First-principles data

Calculations on the (1 1 0) face of VIrCuGa in F-43m (film 10.5 angstroms in thickness) with r²SCAN (remark: doubtful: the cells may be in different spin or electronic states, so their differences needn't come from the stated change) yield a net magnetization of 0.2 μB/atom.

Calculations on CsAuZnSe2 in Cmme with r²SCAN+D4 yield a static εr of 9.

With r²SCAN+D3(BJ)-ATM, we obtain for wolframite-type MgMoO4 in P2/c a theoretical maximum gap around the Fermi energy of 2.911 eV and a theoretical HOMO-LUMO gap of 2.911 eV. When MgMoO4 (C2/m) is measured, the band gap is 4.97 eV (single crystal, optical absorption edge).

Calculations on the In_Ag defect (next to 7 Ag and 6 Cu) in Ag5Cu3 in Pmm2 (substituted fraction x = 1/20) with LDA yield a N(E) within ~0.4 eV of EF of 0.287 states/eV per atom.

Calculations on Re on the Sn site in tin sulfide SnS₂ in I4₁/amd (on 1 of 8 sublattice sites) with HSEsol yield a theoretical maximum gap around the Fermi energy of 1.043 eV, a theoretical HOMO-LUMO gap of 1.043 eV, a total magnetization of the cell of 3 Bohr magnetons and a maximum site-projected spin moment of 1.885 Bohr magnetons. As measured, undoped SnS2 (2H polytype, hexagonal layered, P-3m1) has a band gap of 2.48 eV (single crystal, 0 K, FTIR optical absorption).

Calculations on the (1 0 1) face of Sr4Zn in I4/m (film 14.9 angstroms in thickness) with r²SCAN yield a mean nearest-neighbour (NN) spacing of 3.274 Å, a film thickness (nucleus to nucleus) of 14.58 Å and a shortest interatomic contact of 3.182 Å.

Calculations on the As_O defect (next to 1 Fe) in Sr4FeSbO8 in Cmmm (substituted fraction x = 1/16) with r²SCAN (remark: not the ground state) yield a ΔE_sub of 5.6 eV.

Calculations on the (0 1 0) face of MnIr5 in Cmmm (film 22.7 angstroms in thickness) with HSE yield a N(E) within ~0.2 eV of EF of 0.666 states/eV per atom, a spin polarization around the Fermi energy of 27.65 % and a maximum site-projected spin moment of 3.858 Bohr magnetons.

With r²SCAN, we obtain for the (1 1 0) face of V3W5 in P4/mmm (film 4.4 angstroms in thickness) a mean nearest-neighbour (NN) spacing of 2.534 Å, a film thickness (nucleus to nucleus) of 2.069 Å and a shortest interatomic contact of 2.512 Å.

With OFR2, we obtain for the Sb_Cu defect in Pt7Cu in Fm-3m (substituted fraction x = 1/4) (remark: doubtful) a N(E) within ~0.4 eV of EF of 1.119 states/eV per atom.

Calculations on the Nb_Zr defect (site 1 of 4) in Zr5Te6 in P-3m1 (substituted fraction x = 1/15) with AM05 yield a N(E) within ~0.4 eV of EF of 0.666 states/eV per atom.

With HSE, we obtain for Ti6IrCo in I4/mmm a N(E) within ~0.2 eV of EF of 0.640 states/eV per atom, a spin polarization around the Fermi energy of 3.63 % and a maximum site-projected spin moment of 1.775 Bohr magnetons.

Calculations on the Cd_Ti defect (7-fold site) in Ti3B4 in C2/m (substituted fraction x = 1/15) with r²SCAN yield a ΔE_sub of 3.9 eV.

Calculations on the S_O defect in KTlO2 in R-3m (substituted fraction x = 1/26) with HSE yield a theoretical maximum gap around the Fermi energy of 2.044 eV and a theoretical HOMO-LUMO gap of 2.044 eV.

Calculations on the (100) surface of BaCo2Ge2 in I4/mmm (4.0 Å film) with PBEsol+SOC (remark: doubtful) yield a net magnetization of 0.0 μB/atom.

Calculations on the Ge_Te^× defect in a sheet of GeTe (Ge-rich limit, 36-atom supercell) with WC (remark: doubtful: it includes the strain energy of another functional's geometry) yield a formation energy of 1.3 eV.

With PET-OMat-S (machine-learned potential), we obtain for the (10-10) face of FeCo4 in P-3m1 (film 8.5 angstroms in thickness) an E_surf of 2.3 J/m^2.

Calculations on the (1 0 0) face of LaPtBN in P4/nmm (film 3.8 angstroms in thickness) with r²SCAN yield an E_surf of 1.4 J/m^2.

Calculations on the (101) surface of CaAu4Ag2 in I4/mmm (12.8 Å film) with rev-vdW-DF2 yield a work function φ of 4.9 eV.

Calculations on CaMgV4O10 in Amm2 with HSE yield an average distance between Ca and its 6 nearest neighbours of 2.297 Å.

Calculations on the Sn_Ca^× defect in CaCuSn in Pnma (periodic cell with 24 atoms) with HSE yield a N(E) within ~0.4 eV of EF of 0.363 states/eV per atom.

Calculations on Ga4N3P in Pmn21 with DSH yield a theoretical maximum gap around the Fermi energy of 2.692 eV and a theoretical HOMO-LUMO gap of 2.692 eV.

Calculations on Ca3Zr3Te3SO17 in P1 with DD-r²SCANH yield a theoretical maximum gap around the Fermi energy of 4.447 eV and a theoretical HOMO-LUMO gap of 4.447 eV.

With r²SCAN, we obtain for the (1 0 0) face of Ba2Cu2Cd2S5 in C2/m (film 13.2 angstroms in thickness) an electron affinity (EA) of 2.3 eV.

Calculations on the Rh_Ga^× defect in LiRh4GaO8 in F-43m (relative to the pure elements, supercell of 56 atoms) with rev-vdW-DF2 (remark: doubtful: it includes the strain energy of another functional's geometry) yield a formation energy of 4.1 eV.

With GGA-PBEsol, we obtain for the (1 0 0) face of FeCo5Ni2 in I4/mmm (film 3.5 angstroms in thickness) a net magnetization of 1.7 μB/atom.

With r²SCAN, we obtain for the (10-10) face of WTi2O6 in P-31m (film 8.6 angstroms in thickness) a N(E) within ~0.2 eV of EF of 0.323 states/eV per atom, a spin polarization around the Fermi energy of 89.47 % and a maximum site-projected spin moment of 0.681 Bohr magnetons.

Calculations on the (0 0 1) face of MgTiZn in P4/nmm (film 10.3 angstroms in thickness) with GGA-PBEsol yield a theoretical Eg of 0.0 eV.

Calculations on ZnSnO3 in C2 with sX-LDA yield a theoretical Eg of 2.3 eV. Experiment gives ZnSnO3 (phase not stated) a band gap of 3.5 eV (1e+20 carriers per cm³).

Calculations on the V_Sb^× defect in Ta2NbSb in P4_2/mmc (relative to the pure elements, supercell of 32 atoms) with rev-vdW-DF2 (remark: doubtful: it includes the strain energy of another functional's geometry) yield a formation energy of 4.6 eV.

With BEEF-vdW, we obtain for the (1 1 0) face of Hf4CuZn3 in P4/mmm (film 9.1 angstroms in thickness) a work function φ of 4.3 eV.

With BLYP, we obtain for Ba2MgAsSb in Cmc21 a me* of 0.37 m_e.